Crystal; Space group; System; Method; Result; experiment
Y2ScInN4; P2/m; -; r²SCAN; "lattice constant a 5.787 Å; lattice constant b 3.366 Å; lattice constant c 5.852 Å; density 6.114 g/cm³; mean distance to the nearest neighbour 2.346 Å; β of the conventional cell 110.3 °"; -
TiSiO4; P2; -; PBE; "lattice constant a 5.923 Å; lattice constant b 5.411 Å; lattice constant c 9.380 Å; density 2.319 g/cm³; mean distance to the nearest neighbour 1.683 Å; β of the conventional cell 90.10 °"; -
Sr₄V₃O₁₀; C2/m; -; PBE+U; "lattice constant a 5.602 Å; lattice constant b 5.618 Å; lattice constant c 14.10 Å; β of the conventional cell 101.2 °"; -
Ni₆GeSi₂; P6̄; external pressure of 9 GPa; PBEsol; "lattice constant a 6.372 Å; lattice constant c 2.698 Å; density 8.418 g/cm³; mean distance to the nearest neighbour 2.310 Å; mean distance from the Ni site to its first shell of neighbours 2.430 Å"; -
ordered Sc₀.₆In₀.₄N; I4/mmm; (001) biaxial strain, ε = -3%; PBEsol; "lattice constant a 3.117 Å; lattice constant c 23.34 Å; density 6.363 g/cm³; mean distance to the nearest neighbour 2.204 Å; shortest distance from Sc to its first shell of neighbours 2.204 Å; longest distance from Sc to its first shell of neighbours 2.351 Å"; -
Pt₃NiAl₄; R3; -; PBEsol; "lattice constant a 6.806 Å; lattice constant c 8.314 Å; density 11.23 g/cm³; mean distance to the nearest neighbour 2.507 Å; shortest distance from Ni to its first shell of neighbours 2.498 Å; longest distance from Ni to its first shell of neighbours 2.595 Å"; -
wurtzite MgTe; -; (0001) biaxial strain, ε = -1.5%; PBEsol; "lattice constant a 4.494 Å; lattice constant c 7.516 Å; density 3.838 g/cm³; mean distance to the nearest neighbour 2.770 Å; shortest distance from Mg to its first shell of neighbours 2.770 Å; longest distance from Mg to its first shell of neighbours 2.788 Å"; unstrained MgTe (wurtzite, P63mc): a = 4.54, c = 7.39 Å (298 K), density 3.85 g/cm³
InVP2Br2; P-6m2; -; PBE+D3(BJ); "lattice constant a 3.667 Å; lattice constant c 11.75 Å; density 4.702 g/cm³; mean distance to the nearest neighbour 2.601 Å; shortest distance from In to its first shell of neighbours 2.916 Å; longest distance from In to its first shell of neighbours 2.916 Å"; -
Ga₂Al₂GeO₈; C2/m; external pressure of 1.5 GPa; PBEsol; "lattice constant a 11.86 Å; lattice constant b 2.949 Å; lattice constant c 9.282 Å; density 4.918 g/cm³; mean distance to the nearest neighbour 1.842 Å; shortest distance from Ge to its first shell of neighbours 1.840 Å"; -
PbZnO₂; P3m1; external pressure of 0.5 GPa; PBE; "lattice constant a 3.456 Å; lattice constant c 6.402 Å; density 7.638 g/cm³; mean distance to the nearest neighbour 2.114 Å; mean distance from the Pb site to its 4 nearest neighbours 2.421 Å"; -
MnTiO₂Br₂; Pmm2; (001) biaxial strain, ε = +2%; rev-vdW-DF2; "lattice constant a 3.512 Å; lattice constant b 3.862 Å; lattice constant c 8.437 Å; density 4.276 g/cm³; mean distance to the nearest neighbour 2.196 Å; shortest distance from O to its first shell of neighbours 1.953 Å"; -
GaAl₂P₃; C222; (010) biaxial strain, ε = -2%; PBEsol; "lattice constant a 5.352 Å; lattice constant b 16.70 Å; lattice constant c 5.350 Å; density 3.009 g/cm³; mean distance to the nearest neighbour 2.347 Å; shortest distance from Al to its first shell of neighbours 2.348 Å"; -
Re₃B; Cmcm; +1% [010] uniaxial strain; PBE; "lattice constant a 2.895 Å; lattice constant b 9.489 Å; lattice constant c 7.316 Å; density 18.82 g/cm³; mean distance to the nearest neighbour 2.240 Å; shortest distance from Re to its first shell of neighbours 2.225 Å"; "Re3B (Cmcm): a = 2.89, b = 9.313, c = 7.258 Å (diffraction, on the paper's own axes); unstrained Re3B (orthorhombic, Cmcm): density 19.36 g/cm³ (theoretical density)"
TiAl2; Cmmm; -0.75% biaxial strain in the (001) plane; PBEsol; "lattice constant a 3.873 Å; lattice constant b 11.96 Å; lattice constant c 3.992 Å; density 3.657 g/cm³; mean distance to the nearest neighbour 2.697 Å; shortest distance from Ti to its first shell of neighbours 2.695 Å"; "TiAl2 (Cmmm): a = 3.959, b = 12.094 Å (diffraction, on the paper's own axes); unstrained TiAl2 (I41/amd): density 3.512 g/cm³ (X-ray density)"
Li₂InAs; P6₃/mmc; external pressure of 2 GPa; PBEsol; "lattice constant a 4.661 Å; lattice constant c 8.663 Å; density 4.149 g/cm³; mean distance to the nearest neighbour 2.763 Å"; -
hexagonal close-packed Y; -; (0001) biaxial strain, ε = +2.4%; PBEsol; "lattice constant a 3.679 Å; lattice constant c 5.518 Å; density 4.564 g/cm³; mean distance to the nearest neighbour 3.482 Å; shortest distance from Y to its first shell of neighbours 3.482 Å; longest distance from Y to its first shell of neighbours 3.679 Å"; "unstrained Y (P63/mmc): a = 3.647 Å; unstrained Y (hcp, P63/mmc): density 4.469 g/cm³ (300 K)"